DFT results

Crystal; Symmetry; Case; Method; Remark; Result; observed
Nb2AgCl12; P-1, no. 2; -; r²SCAN+D3(BJ); -; maximum zone-centre phonon frequency ω_max of the modelled cell 411.3 cm⁻¹; -
ordered Si0.5Sn0.5; R-3m, no. 166; -; LDA; -; volume per atom 26 Å³/atom; -
Hf3Rh6Zn2Ga; Immm, no. 71; at 5 GPa; r²SCAN; -; "length of lattice vector a 4.364 Å; b 6.224 Å; lattice constant c 13.08 Å; D_calc 12.65 g/cc; average nearest-neighbor distance 2.672 Å; minimum first-shell distance around Zn 2.683 Å"; -
Mg2SnPbS2Se2; Cm; -; HSE06; -; volume per atom 23 Å³/atom; -
CrMn2Si; Fm-3m; -; BLYP; -; "density of states within about 0.2 eV of the Fermi energy 0.806 states/eV per atom; ⟨vF⟩ 2.256 10⁵ m/s"; -
Rb2AuH5; I4mm, no. 107; -; PBEsol; without LO-TO splitting; maximum zone-center phonon frequency (no LO-TO splitting) 2035 cm⁻¹; -
PtNiAl2; I-4m2; -; optB86b-vdW; -; formation energy per atom -0.8 eV atom⁻¹; -
Na3ClBr2; P-3m1, no. 164; -; LDA; -; "hole effective mass (harmonic mean over directions) 0.978 m_0; Voigt–Reuss–Hill shear modulus 14.84 GPa; Hill Young's modulus EH 37.79 GPa; elastic stiffness coefficient c11 46.82 GPa; elastic stiffness coefficient c12 16.19 GPa"; -
LaPdIn2; Fm-3m; -; HSE06; -; calculated band gap Eg 0.0 eV; -
MgAl4As4Se; R3m, no. 160; -; r²SCAN; -; total (electronic + ionic) dielectric constant 10; -
Fe (iron); Fm-3m, no. 225; at 5 GPa; PBEsol; doubtful; "elastic stiffness coefficient c44 290.9 GPa; Voigt-Reuss-Hill Poisson ratio ν_VRH 0.251; aggregate compressional wave velocity VP 8.034 km s⁻¹; aggregate shear-wave velocity VS 4.630 km s⁻¹; θD from the mean sound velocity 717.2 K"; "Fe (Im-3m) at ambient pressure: longitudinal speed of sound = 5960 m/s (298 K, Armco iron), transverse speed of sound = 3224 m/s, or 3.224 km/s (293 K), Debye temperature = 467 K (bulk Fe, approximate value); Fe (α) at ambient pressure: Poisson's ratio = 0.29 (298 K, isotropic solid)"
IrNiSi4; R-3m, no. 166; -; OFR2; -; density of states within about 0.2 eV of the Fermi energy 0.209 states/eV per atom; -
In3Al4P4As3; R3m, no. 160; -; HSE06; -; "calculated lowest direct bandgap 1.496 eV; hole effective mass (harmonic mean over directions) 0.263 m_0"; -
ReO3-type calcium hexafluorozirconate; -; -; r²SCAN; without LO-TO splitting; maximum zone-center phonon frequency (no LO-TO splitting) 629 cm⁻¹; highest zone-centre phonon = 637 cm⁻¹ (powder, 295 K, micro-Raman)
K2VI3F; Immm, no. 71; -; r²SCAN+D3(BJ)-ATM; -; maximum site-projected spin moment 2.398 μB; -
SbSBr (antimony sulfobromide); P3m1, no. 156; -; PET-OMat-S+D3(BJ) (machine-learned potential); -; formation energy per atom -0.6 eV atom⁻¹; -
TlScF6; R-3; -; GLLB-SC; -; calculated lowest direct bandgap 7.286 eV; -
HgSO4 (mercuric sulfate); Pmn2_1, no. 31; -; HSE06; -; "D_calc 6.239 g/cc; average nearest-neighbor distance 1.598 Å; length of lattice vector a 6.555 Å; b 4.885 Å; lattice constant c 4.932 Å; average nearest-neighbor distance at the 6-coordinate Hg site 2.459 Å"; density = 6.47 g/cm³, a = 6.572, b = 4.778, c = 4.812 Å (diffraction, on the paper's own axes)
Al5N2As3; R3m, no. 160; on the lattice of Al5N2P3; PBEsol; -; min. optical phonon freq. at Γ (imag. as negative) 31.28 cm⁻¹; -
CuInSe2; P3m1; -; N12; -; min. optical phonon freq. at Γ (imag. as negative) 22.92 cm⁻¹; -
IrAu2; I4/mmm, no. 139; -; MS2; -; magnetic moment per atom 0.0 μB/atom; -
hexagonal-diamond germanium; P6_3/mmc, no. 194; -1% uniaxial strain along [1-100]; optB88-vdW; without LO-TO splitting; maximum zone-center phonon frequency (no LO-TO splitting) 276 cm⁻¹; unstrained Ge (4-layer polytype, P63/mmc): highest zone-centre phonon = 299 cm⁻¹ (powder, Raman)
Cs2K2ZnP2; R-3m, no. 166; +0.75% biaxial strain in the (11-20) plane; PBEsol; -; calculated lowest direct bandgap 1.234 eV; -
Cs3Ag3Sb2; R-3m; -; PBEsol; -; θD from the mean sound velocity 112.7 K; -
Sr2AlAsO6; Fm-3m, no. 225; -; PBEsol; -; "Voigt–Reuss–Hill shear modulus 128.1 GPa; Hill Young's modulus EH 310.3 GPa; Voigt-Reuss-Hill Poisson ratio ν_VRH 0.211; aggregate compressional wave velocity VP 7.772 km s⁻¹; aggregate shear-wave velocity VS 4.703 km s⁻¹"; -
Cd2AsBr; I-42d, no. 122; -; r²SCAN+D3(BJ); -; hole effective mass (harmonic mean over directions) 0.880 m_0; -
In4S4TeSe; Imm2; +3% shear strain between [010] and [001]; PBEsol; -; total (electronic + ionic) dielectric constant 9; -
CdHg2SeTe2; I-4m2, no. 119; -; LDA; -; bulk modulus B 49 GPa; -
GaAl2PAs2; I-4m2, no. 119; -; GFN1-xTB (tight binding); -; volume per atom 22 Å³/atom; -
NbCoSi; P-62m; -; r²SCAN; -; volume per atom 13 Å³/atom; -
Mn3Rh; Pm-3m, no. 221; -; rSCAN; doubtful: a missing or small moment may come from starting with too little spin, or none; volume per atom 11 Å³/atom; -
HfNiCuIn; F-43m, no. 216; -; LDA; -; formation energy per atom -0.4 eV atom⁻¹; -